crystal & symmetry & theory & remark & volume [Å³/atom] & measured \\
\hline
Ba$_{2}$Sc$_{2}$AsP & Imma & DFT (r2SCAN) & - & 33.1 & - \\
ZrNbAlGa3 & R3m & SCAN+rVV10 & - & 15.9 & - \\
CsZnP & P-6m2 & PET-OMat-S+D3(BJ) (machine-learned potential) & - & 27.9 & - \\
calcium monotelluride & P6$_{3}$/mmc & AM05 & - & 32.1 & CaTe (Fm-3m): volume = 31.93 Å³/atom (diffraction) \\
AlInSe4 & C2/m & optPBE-vdW & - & 25.7 & - \\
MgZn2SSe2 & P3m1 & WC & - & 18.2 & - \\
MgHfIrAl & F-43m & DFT (r2SCAN) & - & 16.3 & - \\
SrCaAu$_{2}$Ga$_{2}$ & P-3m1 & SevenNet-0 (machine-learned potential) & - & 23.9 & - \\
ottemannite ditin trisulfide & - & r2SCAN+rVV10 & - & 23.7 & volume = 23.34 Å³/atom (diffraction) \\
NbVC & I-42d & DFT (r2SCAN) & - & 12.7 & - \\
Ba$_{2}$TiMn$_{3}$As$_{4}$O$_{2}$ & Fmmm & DFT (PBEsol) & not the ground state & 18.0 & - \\
LiAgAl$_{2}$Te$_{2}$Se$_{2}$ & C2 & hybrid DFT (HSE06) & - & 26.8 & - \\
CdHg3S3Se & R3m & DFT (r2SCAN) & - & 26.7 & - \\
InAl2BAs4 & Amm2 & DFT (PBEsol) & - & 21.6 & - \\
AlGaTe$_{5}$ & I-4 & LDA+SOC & - & 29.6 & - \\
Hf$_{2}$NiAl$_{3}$ & R-3m & PET-OMat-S (machine-learned potential) & - & 16.3 & - \\